Computed values

PBEsol gives Cu₃VS₃Se [R3m] (uniaxial strain ∥ [112̄0]: +1.5%) a mean atomic volume of 19.4 Å³/atom.
HISS+SOC predicts that chalcopyrite magnesium germanium arsenide (2 GPa) has a computed energy band gap of 1.98 eV.
LDA predicts that ordered Y₂GeBr₁.₅Cl₀.₅ [Cm] (remark: doubtful: it includes the strain energy of another functional's geometry) has a ΔHf of -1.72 eV per atom.
HSE12s gives Li₂O (lithium oxide) [P4₂/mnm] (+1.5% axial strain along [100] at fixed cross-section) a computed energy band gap of 5.39 eV. When unstrained Li2O (Fm-3m) is measured, the band gap is 8.0 eV.
r²SCAN gives A15 V₃Sn (+1% biaxial strain parallel to (001)) a mean atomic volume of 15.2 Å³/atom. When unstrained V3Sn (Pm-3n) is measured, the volume is 15.44 Å³/atom (diffraction).
PBEsol gives V6CN5 [P-3m1] (remark: without LO-TO splitting) a highest optical phonon frequency at Γ of 713 cm⁻¹.
Stillinger-Weber (force field) gives ordered Cd₀.₂₅Hg₀.₂₅Zn₀.₅Se [Cm] (uniaxial strain ∥ [100]: -2%) a lowest ω_opt(Γ) (< 0 if imaginary) of 60.13 cm⁻¹.
r²SCAN gives Pb₃Ge₅ [Amm2] ((010) biaxial strain, ε∥ = +2.25%, ε⊥ = 0) (remark: without LO-TO splitting) a highest optical phonon frequency at Γ of 220 cm⁻¹.
LDA gives AlIn₅P₆ [P3̄1m] (remark: doubtful: the cell and its end members may not have kept one structure) an energy of mixing ΔE_mix (reference states: AlP and InP, both in space group P63/mmc) of 28.31 meV/atom.
mBEEF gives ordered IrSbTe₀.₂₅Se₀.₇₅ [R3] (remark: doubtful) an electron effective mass of 0.64 m0.
rev-vdW-DF2+SOC predicts that TaNi₂Si₂ [I4/mmm] has a computed energy band gap of 0.00 eV.
r²SCAN gives full-Heusler TiRu₂Si an isotropic aggregate VP of 7.307 km/s, a shear sound speed (polycrystalline) of 4.127 km/s and an elastic Debye temperature θD of 577.1 K.
HSE06 predicts that ordered CaIn₁.₅Ga₀.₅Te₄ [Pm] has a cell length a of 6.738 angstrom, a b-axis lattice constant of 11.59 angstrom, a cell length c of 6.817 angstrom, a density of 5.300 g/cm3, a mean NN distance of 2.816 angstrom and a conventional-cell β of 116.9 deg.
HSE06 predicts that MnRu₂Bi [Fm3̄m] has a C44 of 103.4 GPa, a highest spin magnetic moment among all atomic sites of 4.242 Bohr magnetons, a νH of 0.277, an isotropic aggregate VP of 5.081 km/s, a shear sound speed (polycrystalline) of 2.824 km/s and an elastic Debye temperature θD of 373.1 K.
PBEsol gives LuCoIrGe₂ [I4̄m2] (at the lattice parameters of LaCoIrGe₂) (remark: without LO-TO splitting) a highest optical phonon frequency at Γ of 250 cm⁻¹.
r²SCAN gives In₂Al₃AsBi₄ [R3m] (at the lattice parameters of In₂Al₃AsSb₄) a mean NN distance of 2.667 angstrom and a ⟨dNN⟩ (Bi site, 4-fold coordination) of 2.732 angstrom.
PBEsol predicts that Rh₅Ni [P4/mmm] (remark: without LO-TO splitting) has a highest optical phonon frequency at Γ of 259 cm⁻¹.
revPBE0 gives ordered KNa₀.₅Rb₀.₅AgBi [Pm] a computed energy band gap of 1.70 eV.
HSE06+D3(BJ) gives ordered Si₀.₂₅Ge₀.₇₅SSe [P1] an electron effective mass of 0.80 m0.
r2SCAN+D3(BJ) gives ordered Mg₀.₅Cd₀.₂₅Zn₀.₂₅O [I4̄2m] a hole effective mass mh* harmonically averaged over directions of 0.854 m0.
PET-OMat-S (machine-learned potential) predicts that Ti₂RhSi₂ [P4/mbm] has a lowest ω_opt(Γ) (< 0 if imaginary) of 105.5 cm⁻¹.
Stillinger-Weber (force field) predicts that ordered ZnS₀.₆Te₀.₄ [C2] (uniaxial strain ∥ [010]: -3%) has a strain-induced change in total energy of 4.610 meV/atom and a σ (uniaxial, tension positive) of -2.061 GPa.
PET-OMat-S (machine-learned potential) predicts that W₂IrRh [Pmm2] has a lowest ω_opt(Γ) (< 0 if imaginary) of 87.67 cm⁻¹.
LDA gives Ti₄InSiN₂ [P6̄m2] a near-Fermi-level density of states (DOS, window half-width ≈ 0.2 eV) of 0.510 states/eV per atom.